DFT results

PbRu2SnO6 (space group P4/mmm) | SCAN | density of electronic states g(E) within roughly 0.2 eV on either side of the Fermi level: 0.939 states/eV per atom
lithium lanthanum cadmium phosphide LiLaCdP2 (space group No. 47) | PBE (remark: doubtful) | density of electronic states g(E) within roughly 0.2 eV on either side of the Fermi level: 0.232 states/eV per atom
potassium nickel oxide K2NiO2 (space group No. 139), biaxially strained by -1% in the (001) plane | PBEsol (remark: without LO-TO splitting) | ω_max(Γ): 828 cm-1
Sn2ZrPbO6 (space group Fm-3m) | r²SCAN | directional harmonic mean hole mass ⟨1/m_h*⟩⁻¹: 0.510 m₀
CoNiSi4 (space group C2/m), -2.4% biaxial strain in the (001) plane | SevenNet-l3i5 (machine-learned potential) | E_strained − E_unstrained: 6.763 meV atom⁻¹ | half-trace of the in-plane stress tensor (compression negative): -3.442 GPa
ordered W0.5Mo0.5S0.5Se1.5, nanosheet | PBE | computed bandgap energy: 1.56 eV
ordered RuGe0.5Si0.5 (space group No. 123), biaxially strained by +2% in the (110) plane | r²SCAN | out-of-plane strain ε_⊥ for the (110) orientation: -2.051 %
ordered Ta0.25Nb0.75Se2 (space group No. 10), -0.75% uniaxial deformation along [100] | PBEsol | longest Nb–X distance (X = first-shell neighbor): 2.601 angstrom
Hf2ZrO6 (space group P-3m1) | PET-OMAD-S (machine-learned potential) | volume: 10.7 Å3/atom
cubic perovskite LaTiO3, P = 4 GPa | PBEsol | a-axis lattice constant: 3.882 angstrom | mass per unit volume: 6.664 g/cc | mean nearest-neighbour distance: 2.102 angstrom | average La-site bond length (12 nearest neighbors): 2.745 angstrom; vs experiment: LaTiO3 (Pm-3m) at ambient pressure: a = 3.92 Å (diffraction)
SnGeTi2O8 (space group P3) | PBEsol | volume: 22.9 Å3/atom
CrRu3Si4 (space group R3) | PBEsol | density of electronic states g(E) within roughly 0.2 eV on either side of the Fermi level: 0.540 states/eV per atom | spin polarization P close to the Fermi level: -14.01 % | largest single-site spin moment (m_max): 1.081 μB
manganese iron arsenide MnFeAs (space group No. 129), +1.5% uniaxial deformation along [110] | PBE | net spin moment: 0.00 μB per atom
ordered W0.5Mo0.5Te2, nanosheet, strained +1% along both in-plane axes | PBEsol | ionization potential: 4.89 eV
zinc-blende GaN, +2.4% uniaxial deformation along [001] | PET-OMAD-S (machine-learned potential) (remark: without LO-TO splitting) | ω_max(Γ): 529 cm-1; vs experiment: unstrained GaN (F-43m): highest zone-centre phonon = 552 cm⁻¹
CsGeFI2 (space group No. 123) | PET-MAD-S 1.6 (machine-learned potential) | C44: 14.27 GPa | Poisson's ratio from the Hill-averaged bulk and shear moduli: 0.269 | aggregate compressional wave velocity V_P: 3.102 km/s | polycrystalline shear wave velocity: 1.743 km/s | elastic-constant Debye temperature T_D: 179.6 K